DFT results

According to r²SCAN+D4, the (112̄0) surface of In₂Al₂NP₃ (space group P3m1, #156) (3.8 Å film) has an ionization energy of 5.80 eV.

At the HSE06 hybrid DFT level, the (1 1 0) surface of IrNiCuAl (space group F4̄3m, #216) (8.2 Å film) shows a calculated band gap of 0.00 eV.

According to HISS, the (1 0 0) surface of Cd₃Zn₂Te₅ (space group I4̄m2, #119) (6.7 Å film) has a calculated smallest direct gap of 2.555 eV. When Zn0.40Cd0.60Te (alloy, F-43m) is measured, the band gap is 1.84 eV (film, 4.5 K, exciton photoluminescence plus binding energy).

At the DFT-LDA level, Si at the Ga position (SiGa) (site 1 of 2) in InGa₂AlAs₄ (space group Pmm2, #25) (1 in 8) (remark: doubtful: it includes the strain energy of another functional's geometry) shows a substitution energy of 1.25 eV.

According to r2SCAN meta-GGA, Ti₂TaNbCo₄Al₄ (space group Cm, #8) has a formation energy of -0.28 eV/atom.

At the DFT (PBEsol) level, the (1 0 0) surface of HfTiNiSi₂ (space group I4̄m2, #119) (7.6 Å film) shows a surface energy of 1.87 J/m2.

According to vdW-DF3-opt2, a neutral vacancy on the La sublattice (VLa) (next to 6 Se) in La₃Se₂S (space group P3̄m1, #164) (24-atom cell) has a density of states within about 0.4 eV of the Fermi level of 0.487 states/eV per atom.

According to TM, NiPd₂Fe (space group P4/mmm, #123) has a density of states within about 0.4 eV of the Fermi level of 0.843 states/eV per atom, a spin polarisation near the Fermi level of -61.56 % and a largest spin moment on one atom of 3.200 μB.

At the OFR2 level, HfTa₇C₈ (space group P2/m, #10) shows a density of states within about 0.4 eV of the Fermi level of 0.302 states/eV per atom.

At the r2SCAN meta-GGA level, the (112̄0) surface of ScTaN₂ (space group P6₃/mmc, #194) (4.6 Å film) shows a work function of 3.51 eV.

At the DFT (PBEsol) level, EuCuOSe (space group P4/nmm, #129) shows a lattice constant a of 3.925 Å, a lattice constant c of 8.720 Å, a density of 7.677 g/cm³, a mean distance to the nearest neighbour of 2.364 Å and a shortest distance between two atoms of 2.269 Å. In experiments on EuCuOSe (P4/nmm), a = 3.936, c = 8.716 Å.

According to r2SCAN meta-GGA, Ga at the Zn position (GaZn) in zinc-blende ZnPo (1 in 16) has a lattice constant a of 6.348 Å and a change in volume per atom of 1.124 %.

At the SevenNet-l3i5 (machine-learned potential) level, Zn₆SnO₈ (space group Fm3̄m, #225) shows a Poisson's ratio (Hill average) of 0.342, a longitudinal speed of sound in a polycrystal of 5.681 km/s, a transverse speed of sound in a polycrystal of 2.783 km/s and an elastic Debye temperature of 416.1 K.

According to r²SCAN-L, the (1 1 0) surface of Ta₃MnRu₂ (space group P4/mmm, #123) (8.6 Å film) has a density of states within about 0.2 eV of the Fermi level of 0.769 states/eV per atom.

At the MS-PBEl level, Ta at the Zr position (TaZr) (14-fold site) in Zr₆FeSb₂ (space group P31m, #157) (1 in 18) shows a density of states within about 0.4 eV of the Fermi level of 0.917 states/eV per atom.

At the r2SCAN meta-GGA level, Si at the C position (SiC) in TiNb₃CN₃ (space group Pm3̄m, #221) (1 in 4) shows a lattice constant a of 4.449 Å, a mean distance from the doped site to its 6 nearest neighbours of 2.409 Å and a change in volume per atom of 3.882 %.

At the HSE06 hybrid DFT level, MgCdHg₂Te₄ (space group R3m, #160) shows a calculated band gap of 0.70 eV.

At the MACE-MPA-0+D3(BJ) (machine-learned potential) level, As at the S position (AsS) in antimony sulphoiodide (SbSI) (space group C2/m, #12) (1 in 12) shows a substitution energy of 1.41 eV.

At the r2SCAN meta-GGA level, the (112̄0) surface of MgLa₂HfO₆ (space group R3̄, #148) (5.7 Å film) shows an ionization energy of 5.74 eV.

According to r2SCAN meta-GGA, C substituting for N (site 3 of 3) in Hf2MoN3 (space group P-6m2) (1 in 24) has a density of states within about 0.4 eV of the Fermi level of 0.527 states/eV per atom.

According to r²SCAN+rVV10, Pb₂Sn₂Se₃Te (space group Amm2, #38) has a volume of 28.6 Å³/atom.

According to PET-OMat-S (machine-learned potential), the (10-10) surface of Sr6AlSb2 (space group P-62m) (22.4 Å film) has a surface energy of 0.32 J/m2.

At the rVV10 level, a 2D form of In₂SSeTe (space group Cm, #8) (2 layers) shows a mean distance to the nearest neighbour of 2.719 Å, a height between the outermost atoms of 16.37 Å and a mean spacing of the layers of 9.715 Å.

According to r2SCAN meta-GGA, Sc at the Ga position (ScGa) in rock-salt gallium mononitride (space group Fm3̄m, #225) (1 in 16) has a substitution energy of -3.84 eV.